{"formula": "In3GaN3As", "sg": "P3m1", "case": "(11-20) surface plane, film thickness 7.1 Å", "xc": "r2SCAN+rVV10", "electron affinity χ [eV]": 4.6}
{"formula": "ordered Ge0.75Si0.25", "sg": "R3m", "case": "(11-20) surface plane, H-capped slab of thickness 6.0 Å", "xc": "HSE06@PBE", "theoretical bandgap [eV]": 2.1}
{"formula": "Pt10Tl2AsP", "sg": "Pmmm", "case": "neutral Pt interstitial, 28-atom cell", "xc": "PBEsol", "displacement d_max of the most displaced host atom [Å]": 0.322}
{"formula": "ordered Zr0.25Ti0.75N", "sg": "Pm-3m", "xc": "AM05", "DOS within ~0.4 eV of E_F [states/eV per atom]": 0.408}
{"formula": "Ni2B", "sg": "I4/mcm", "xc": "PBEsol", "average volume per atom [Å³/atom]": 8, "experiment": "volume 8.82 Å³/atom (diffraction)"}
{"formula": "ScGaIn2O6", "sg": "R3", "xc": "PBE", "theoretical bandgap [eV]": 2.4}
{"formula": "Ta2NbN3", "sg": "P-62m", "xc": "PET-OMAD-S (machine-learned potential)", "average volume per atom [Å³/atom]": 11}
{"formula": "vulcanite CuTe", "sg": "Pmmn", "case": "sheet, 4 layers", "xc": "r2SCAN", "work function Φ [eV]": 4.7}
{"formula": "SrCaO2", "sg": "P-6m2", "case": "(11-20) surface, 8.5 Å film", "xc": "HSE06+D3(BJ)", "theoretical direct gap E_g,dir [eV]": 1.905}
{"formula": "BN", "sg": "P-6m2", "case": "sheet, 1 monolayer", "xc": "LDA", "cleavage energy E_cl [J/m^2]": 0.2}
{"formula": "Sm3InN", "sg": "Pm-3m", "xc": "PBE", "average volume per atom [Å³/atom]": 25, "experiment": "volume 23.64 Å³/atom (diffraction)"}
{"formula": "BaMnCoAs2", "sg": "I-4m2", "xc": "SevenNet-l3i5 (machine-learned potential)", "compression modulus [GPa]": 49}
{"formula": "SnSSe", "sg": "P1", "xc": "PBE+D3(BJ)", "cell length a [Å]": 3.752, "b [Å]": 6.492, "c [Å]": 12.39}
{"formula": "MgTa2O6", "sg": "P42/mnm", "case": "(001) surface plane, film thickness 13.8 Å", "xc": "PBEsol", "ionization potential [eV]": 7.4}
{"formula": "Heusler MnCo2Si", "sg": "Fm-3m", "case": "(110) surface plane, film thickness 7.8 Å", "xc": "LDA", "mean distance to the closest neighbouring atom [Å]": 2.323, "height difference between the highest and lowest nuclei in the film [Å]": 6.017, "minimum interatomic distance [Å]": 2.259}
{"formula": "Hf3S4Se2", "sg": "P-3m1", "case": "neutral hydrogen interstitial (H_i), vs. pure elements, 36 atoms/cell", "xc": "PBE+D3(BJ)", "energy of formation [eV]": 0.8}
{"formula": "SnSiO4", "sg": "P21212", "case": "(010) surface, 7.4 Å film", "xc": "PBE0@PBE", "electron affinity χ [eV]": 4.5}
{"formula": "MgZn5O6", "sg": "P3m1", "case": "neutral antisite magnesium on the zinc sublattice (MgZn) (site 5 of 5), 36-atom host supercell", "xc": "HSE03", "theoretical largest energy gap near the Fermi level [eV]": 2.581, "theoretical E_LUMO − E_HOMO [eV]": 2.581}
{"formula": "InN", "xc": "PBE", "average volume per atom [Å³/atom]": 16, "experiment": "volume 15.39 Å³/atom (diffraction)"}
{"formula": "Hf2ZrC3", "sg": "Immm", "case": "(001) surface plane, film thickness 9.8 Å", "xc": "r2SCAN", "DOS within ~0.2 eV of E_F [states/eV per atom]": 0.298}
{"formula": "α-LiGaO2", "sg": "R-3m", "case": "(11-20) surface plane, film thickness 8.7 Å", "xc": "HSE06@PBE", "electron affinity χ [eV]": 2.8}
{"formula": "LaN", "sg": "Fm-3m", "xc": "LDA", "largest normal-mode wavenumber at the simulation cell's Brillouin-zone center [cm-1]": 200.4}
{"formula": "ordered Rb3P0.5As0.5", "sg": "P-6m2", "case": "(11-20) surface plane, film thickness 9.2 Å", "xc": "PBE", "remark": "doubtful", "DOS within ~0.2 eV of E_F [states/eV per atom]": 0.441}
{"formula": "delta′-LiAl3", "sg": "Pm-3m", "case": "(111) surface, 11.6 Å film", "xc": "PBE", "mean distance to the closest neighbouring atom [Å]": 2.829, "height difference between the highest and lowest nuclei in the film [Å]": 9.793, "minimum interatomic distance [Å]": 2.813}
{"formula": "delta-WN", "sg": "P-6m2", "case": "(11-20) surface plane, film thickness 10.0 Å", "xc": "PBE", "mean distance to the closest neighbouring atom [Å]": 2.154, "height difference between the highest and lowest nuclei in the film [Å]": 8.476, "minimum interatomic distance [Å]": 2.108}
{"formula": "ThB2C", "sg": "R-3m", "case": "oxygen-on-boron substitution (OB), 1/12 substitution", "xc": "r2SCAN+D3(BJ)", "substitution energy [eV]": -0.1}
{"formula": "C40 TaGe2", "xc": "WC", "DOS within ~0.4 eV of E_F [states/eV per atom]": 0.324}
{"formula": "CuInO2", "sg": "R3m", "case": "(11-20) surface plane, film thickness 5.1 Å", "xc": "r2SCAN", "theoretical bandgap [eV]": 0.0}
{"formula": "PdPtGe", "sg": "Cm", "case": "arsenic-on-germanium substitution (AsGe) (next to 4 Pd and 5 Pt), 1/9 substitution", "xc": "PBEsol", "DOS within ~0.4 eV of E_F [states/eV per atom]": 0.178}
{"formula": "ordered Si0.5Ge0.5", "sg": "Pm", "case": "aluminum-on-silicon substitution (AlSi) (site 3 of 6), 1/12 substitution", "xc": "PBE", "remark": "doubtful", "substitution energy [eV]": 0.7}
{"formula": "delafossite PdCoO2", "case": "(11-20) surface plane, film thickness 8.4 Å", "xc": "SevenNet-0 (machine-learned potential)", "surface energy [J/m^2]": 0.6}
{"formula": "Ag2InGaSe4", "sg": "I-4", "case": "(100) surface plane, film thickness 15.0 Å", "xc": "PBE+D3", "remark": "doubtful: it includes the strain energy of another functional's geometry", "surface energy [J/m^2]": 0.8}